WC gives the Al2CuAu7(100) surface in I4/mmm (8.3 Å slab) (remark: doubtful: it includes the strain energy of another functional's geometry) a γ_surf of 1.25 J m-2.
DFT (PBEsol) gives Na replacing Nb (Na_Nb) (site 1 of 3) in Nb7BaO9 in P4/mmm (site fraction 1/14) a DOS within ~0.4 eV of E_F of 0.234 states/eV per atom.
HSE03 predicts that the GaZn2CuY4(11-20) surface in R-3m (7.4 Å slab) (remark: doubtful: it includes the strain energy of another functional's geometry) has a γ_surf of 1.09 J m-2.
DFT (r2SCAN) gives Sc substituting for Ta in TaO2 in I41/a (1 in 8) a substitution energy of -2.94 eV.
DFT (PBEsol) gives a neutral Cs vacancy (next to 2 Br, 3 Cl and 1 H) in Cs4HCl2Br in P2/m (32-atom cell, from the pure elements) a defect formation enthalpy ΔH_f of 3.24 eV.
hybrid DFT (HSE06) gives P replacing Se (P_Se) (site 3 of 4) in Mo3TiSe8 in Pmm2 (site fraction 1/16) (remark: doubtful: it includes the strain energy of another functional's geometry) a substitution energy of 1.47 eV.
DFT (r2SCAN) gives the (010) surface of GaAlSSe2 in Cc (5.7 Å film) a calculated band gap E_g of 2.14 eV.
DFT (r2SCAN) predicts that neutral Bi on the Cu site (Bi_Cu) in BiCu2Pd9 in P4/mmm (supercell of 24 atoms) has an avg. 1NN radial relaxation around the defect (+ outward, − inward) of 0.062 angstrom and a largest displacement of a host atom of 0.102 angstrom.
SG4 gives Pb replacing Ga (Pb_Ga) (next to 12 Ga) in Ga7Hf in Fm-3m (site fraction 1/28) (remark: doubtful: it includes the strain energy of another functional's geometry) a substitution energy of 0.81 eV.
optB88-vdW gives the Ir2TaScCa(100) surface in I-4m2 (6.5 Å slab) a calculated band gap E_g of 0.00 eV.
HSE12 predicts that Nb4W5Mo in P4/mmm has a DOS within ~0.4 eV of E_F of 0.456 states/eV per atom.
DFT (r2SCAN) predicts that Co4La2Ge3As in P4mm has a DOS within ~0.4 eV of E_F of 0.638 states/eV per atom, a spin polarization around the Fermi energy of -1.70 % and a max. atomic spin moment m_s of 1.028 μB.
LMBJ predicts that Sr replacing Na (Sr_Na) (site 1 of 2) in Na2KSbCl6 in R3 (site fraction 1/8) has a total spin magnetic moment of the cell of 1 μB and a max. atomic spin moment m_s of 0.142 μB.
hybrid DFT (HSE06) predicts that the CoZr3Ge2(001) surface in Pnma (15.6 Å slab) (remark: doubtful: it includes the strain energy of another functional's geometry) has a γ_surf of 1.90 J m-2.
HISS gives the YLa2Mg(110) surface in P4mm (7.8 Å slab) (remark: doubtful: it includes the strain energy of another functional's geometry) a γ_surf of 0.82 J m-2.
DFT (PBEsol) predicts that sinoite (Si2N2O) has a photon energy at which the absorption coefficient reaches 10 μm⁻¹ of 6.395 eV, a R(589 nm) of 9.641 %, a refractive index at 589 nm of 1.901, an imaginary refractive index (589 nm) of 0.000, a refractive index at 193 nm of 2.565 and an imaginary refractive index (193 nm) of 0.162. In experiments on it, the refractive index is 1.855 (at 589 nm, middle principal value).